Computed values

zinc zirconium fluoride (Zn2ZrF8) [C2/m], (110) face, 11.2 Å thick
functional: GGA-PBEsol
VBM depth below vacuum: 8.7 eV

yttrium indium nitride (Y2InN) [R-3m], carbon atom occupying a nitrogen lattice site (C_N), substitution level 1/7
functional: r²SCAN
substitution energy E_sub: 2.3 eV

SnO2 [Pnma], (001) surface, 16.9 Å film
functional: r²SCAN+D3(BJ)
calculated smallest direct gap: 2.262 eV
lab value: bulk SnO2 (rutile, P42/mnm): band gap 3.8 eV (powder, UV-vis-NIR diffuse reflectance)

niobium tin gold carbide (Nb8SnAu3C4) [Imm2]
functional: PET-OMat-S (machine-learned potential)
average volume per atom: 15 Å3/atom